Simulation summary

crystal & space group & system & observed & theory & remark & result \\
\hline
MoFe3Al6Si2 & R-3m & (01-12) surface & - & r2SCAN meta-GGA & - & surface energy σ 1.57 J/m^2 \\
CrB & Pnma & double counting: fixed, bands: pbesol, kelvin: 600 & CrB (orthorhombic, Bf type, Cmcm): band gap 0 eV (metallic, no gap) & PBEsol+DMFT at 600 K with a fixed double counting, paramagnetic & - & gap in the paramagnetic DMFT spectral function 0.0 eV; DMFT mass enhancement 1.40; Sommerfeld constant per formula unit calculated within DMFT 5.7 mJ/(mol K²); largest PM-state long-lived site magnetic moment along one axis calculated with DMFT 0.40 Bohr magnetons; largest single-axis instantaneous local moment from dynamical mean-field theory 1.94 Bohr magnetons \\
NbFeNiAs & Cmcm & - & - & r²SCAN+rVV10 & - & formation energy per atom -0.41 eV atom⁻¹ \\
LiGaGeSiN4 & I-4 & - & - & r²SCANh & - & magnetic moment per atom 0.00 Bohr magnetons per atom \\
Li2CaC4 & Pnma & - & - & r2SCAN meta-GGA & - & shear modulus 24 GPa; elastic modulus (E) 63 GPa \\
NaSrNbVO6 (110) & Fdd2 & - & - & DFT (PBEsol) & - & work function φ 3.84 eV \\
InTi2RuO5 & P21/m & - & - & r²SCAN+U & - & average volume per atom 13.3 Å³/atom \\
PbF4 & I4/mmm & - & - & r2SCAN meta-GGA & the crystal is unstable & decomposition energy per F2 released 1.89 eV per molecule \\
Mn2HfO6 & P-31m & - & - & derived from a Pourbaix diagram (r²SCAN+U, with tabulated energies of ions and oxides) & - & maximum Pourbaix decomposition energy per Mn atom at pH 14 from 0.6 to 1.5 V 0.58 eV \\
TbZrVO6 & P21/c & - & - & r2SCAN meta-GGA & 4f levels left out & theoretical band gap 2.94 eV \\
LiTaO2 & R3m & - & - & r2SCAN meta-GGA & - & average volume per atom 9.6 Å³/atom \\
RuPoBr6 & C2 & - & - & r²SCAN+rVV10 & - & formation energy per atom -0.42 eV atom⁻¹ \\